1. monoclinic Ti$_{4}$MoN$_{5}$ (space group No. 12), sulfur replacing nitrogen (S$_{N}$) (next to 2 Mo and 4 Ti), site fraction 1/15: GGA-PBEsol a-axis length 10.04 angstrom, cell parameter along the b axis 3.011 angstrom, unit-cell edge length c 7.447 angstrom, mean dopant-site bond length (CN = 6) 2.366 angstrom, relative variation of the volume per atom 3.869 %
2. CsKCl2 (space group P4/mmm): PW91 ΔH$_{mix}$ relative to KCl (Fm$\bar{3}$m) and CsCl (Fm$\bar{3}$m) 37.45 meV atom⁻¹
3. InBAl2SbP3 (space group Pmm2): DFT-LDA (remark: doubtful: it includes the strain energy of another functional's geometry) ΔH$_{mix}$ relative to InBAl$_{2}$Sb$_{4}$ (Pmm2) and InBAl$_{2}$P$_{4}$ (Pmm2) -10.03 meV atom⁻¹
4. tetragonal ordered Zr$_{0.5}$Ti$_{0.5}$O$_{2}$ (space group No. 119): GGA-PBEsol (remark: doubtful: it includes the strain energy of another functional's geometry) enthalpy of formation -3.3 eV per atom; vs measured: ZrTiO4 (Pbcn): formation enthalpy = -2024.1 kJ/mol, or -3.4964 eV/atom (298 K)
5. rhombohedral Be$_{2}$Ir$_{4}$GaAl (space group No. 166): r2SCAN meta-GGA a-axis length 4.117 angstrom, unit-cell edge length c 20.20 angstrom
6. (100) orthorhombic PtNiSi$_{2}$ surface (space group No. 31), film thickness 5.2 Å: GGA-PBEsol vacuum work function 4.6 eV
7. (001) fcc Cu surface, film thickness 10.7 Å: GGA-PBE (remark: doubtful: it includes the strain energy of another functional's geometry) surface energy γ 1.5 J m⁻²; vs measured: Cu (Fm-3m): mean surface energy = 1.6 J/m² (just below melting point, approximate)
8. CdSbS2Cl (space group Pnma), (001) surface, 12.8 Å film: GGA-PBE ionization potential (IP) 5.5 eV
9. orthorhombic CdZn$_{2}$O$_{3}$ (space group No. 44), copper replacing zinc (Cu$_{Zn}$), site fraction 1/10: DFT-LDA net spin magnetic moment per cell 1.074 μ_B, max. atomic spin moment m$_{s}$ 0.541 μ_B
10. TaTi3 (space group Fm-3m): GGA-PBE enthalpy of formation 0.1 eV per atom
11. HfTa4C5 (space group C2/m), (100) surface, 13.7 Å film: GGA-PBEsol vacuum work function 4.5 eV
12. AlTaO4 (space group I41md), (110) surface, 6.9 Å film: GGA-PBE computed direct gap E$_{g}$,dir 3.427 eV
13. monoclinic ordered InP$_{0.6}$As$_{0.4}$ (space group No. 8), antimony replacing arsenic (Sb$_{As}$) (site 2 of 2), site fraction 1/6: HSE03 computed largest energy gap near the Fermi level 0.490 eV, computed energy gap between occupied and unoccupied states 0.490 eV; vs measured: InP0.6As0.4 (alloy, F-43m): band gap = 0.93 eV (film, 4 K, photoluminescence)
14. orthorhombic PdPt$_{5}$ZnAl (space group No. 24): GGA-PBEsol mean bond length at the Pd site for 12-fold coordination 2.736 angstrom
15. (100) orthorhombic HInO$_{2}$ surface (space group No. 31), film thickness 6.7 Å: r²SCAN+rVV10 EA 4.7 eV
16. (10$\bar{1}$0) wurtzite HgTe surface, film thickness 15.9 Å: PBEsol+D3(BJ) EA 4.7 eV; vs measured: HgTe (F-43m): electron affinity = 5.5 eV